First-principles data

1. HgZnS₂ in #8, +0.75% biaxial strain in the (010) plane: PBE0@PBE calculated band gap 2.06 eV
2. PtBi2 in P-3m1, started as C2/m: rSCAN (remark: doubtful: it includes the strain energy of another functional's geometry) energy relative to the Pa-3 structure 32.99 meV/atom
3. Ba₂ZrSnO₆ in #12, on the lattice of Pb2ZrSnO6: HSE06@PBE calculated smallest direct gap 5.617 eV [experiment: unstrained BaZr0.5Sn0.5O3 (alloy, Pm-3m): band gap 4.2 eV (UV-vis diffuse reflectance at room temperature)]
4. Zr₆C₅N in #164: SevenNet-0 (machine-learned potential) shear modulus (Hill average) 138.7 GPa, Young's modulus (Hill average) 347.8 GPa, elastic constant C11 412.9 GPa, elastic constant C12 137.4 GPa, elastic constant C13 156.2 GPa, elastic constant C33 395.1 GPa
5. ZnHfF₆ in #225: SevenNet-l3i5 (machine-learned potential) bulk modulus 87 GPa
6. MnCoN in #62: PET-OMat-S (machine-learned potential) volume 9.1 Å³ per atom
7. HgSnSeTe in P4/mmm, on the lattice of PbSnSeTe: vdW-DF-cx density of states within about 0.2 eV of the Fermi level 0.315 states/eV per atom, mean Fermi velocity 6.008 10⁵ m/s
8. wurtzite CdTe in P63mc: PBEsol volume 34.2 Å³ per atom [experiment: CdTe (F-43m): volume 34.01 Å³/atom (diffraction)]
9. Zr₂CrN₃ in #187, at 4 GPa: LAK density of states within about 0.2 eV of the Fermi level 0.445 states/eV per atom
10. V₂RuFe in #123, +1.6% biaxial strain in the (100) plane: PBEsol lattice constant c 5.868 Å, density 8.576 g/cm³, mean distance to the nearest neighbour 2.511 Å, shortest distance from Fe to its first shell of neighbours 2.487 Å, longest distance from Fe to its first shell of neighbours 2.487 Å, strain normal to the (100) plane -1.631 %
11. Cu₂MnAlO₅ in #194: PBE+U largest spin moment on one atom 4.090 μB
12. AlB3N2P2 in Cm: rev-vdW-DF2 energy of formation -0.52 eV per atom